Computed values

HSE03 predicts that SnZnO2 (P3m1) has a computed smallest direct gap of 0.797 eV. DFT-PBE gives Al1 Ga1 Ni2 (P4/mmm) a density of states within about 0.2 eV of the Fermi level of 0.428 states/eV per atom and a mean Fermi velocity of 6.880 10⁵ m/s. DFT-PBEsol gives a sheet of HSnPO3 (+1.5% uniaxial strain in its plane, at right angles to a shortest lattice vector) a hole mass (harmonic mean over directions) of 1.412 m_e, an energy relative to the unstrained cell of -0.140 meV/atom and a uniaxial stress, positive in tension of 0.131 N/m. DFT-PBEsol predicts that LaNi2ZnSi (I4mm) has a computed band gap of 0.00 eV. DFT-PBE gives Ca1 Hf1 O2 S1 (P4/mmm) (P = 3 GPa) a lattice constant a of 4.062 Å, a lattice constant c of 5.106 Å, a density of 5.571 g/cm³ and a mean distance to the nearest neighbour of 2.304 Å. PET-OMat-S (machine-learned potential) gives Co1 Fe2 Pt1 (P2/m) a shear modulus (Hill average) of 70.00 GPa, a Young's modulus (Hill average) of 183.0 GPa, a Poisson's ratio (Hill average) of 0.307, a longitudinal speed of sound in a polycrystal of 4.595 km/s, a transverse speed of sound in a polycrystal of 2.423 km/s and an elastic Debye temperature of 345.4 K. DFT-r2SCAN predicts that WHfSi2O8 (Imm2) (remark: doubtful) has a hole mass (harmonic mean over directions) of 3.285 m_e. DFT-PBEsol predicts that Ge1 N8 Si5 (Cc) ((001) biaxial strain, ε_∥ = +2%, ε_⊥ = 0) has an energy relative to the unstrained cell of 13.44 meV/atom and a mean in-plane stress, positive in tension of 9.855 GPa. SevenNet-0 (machine-learned potential) gives Bi2 Fe1 I2 Os1 (P2/m) a formation energy of 0.32 eV/atom. PET-OMat-S (machine-learned potential) predicts that C1 Nb1 Si1 Zr1 (R3m) has an elastic constant C44 of 21.03 GPa, a Poisson's ratio (Hill average) of 0.389, a longitudinal speed of sound in a polycrystal of 5.821 km/s, a transverse speed of sound in a polycrystal of 2.486 km/s and an elastic Debye temperature of 336.9 K. DFT-PBEsol gives Ni1 W2 (Fm-3m) a computed band gap of 0.00 eV. DFT (LDA) predicts that Co1 Ni3 Si8 (Pmmm) (biaxial ε_∥ = -2%, (001) plane) has a density of states within about 0.4 eV of the Fermi level of 0.208 states/eV per atom. DFT-r2SCAN predicts that Mn1 S1 (P6₃/mmc) (under uniaxial strain of -3.6% in the [0001] direction) has a net magnetic moment of 0.00 μB/atom. PBE+D3(BJ) gives Bi4AsTe4Cl (C2/m) (-3% biaxial strain in the (100) plane, other dimensions held) a mean distance to the nearest neighbour of 2.994 Å, a shortest distance from As to its first shell of neighbours of 2.975 Å and a longest distance from As to its first shell of neighbours of 2.979 Å. optB88-vdW predicts that TiO₂(B) has a volume of 12.1 Å³/atom. In the lab, TiO2 (P42/mnm) shows a volume of 10.41 Å³/atom (diffraction). DFT-PBE gives magnesite (MgCO3) (R-3c) (+1.2% uniaxial strain along [11-20]) a lowest optical phonon at the zone centre (negative if imaginary) of 200.3 cm⁻¹, a mean electronic relative permittivity of 2.740 and a long-wavelength refractive index (mean over directions) of 1.655. When unstrained MgCO3 (magnesite, R-3c) is measured, the refractive index is 1.65 (orientation-averaged, visible, relative to air).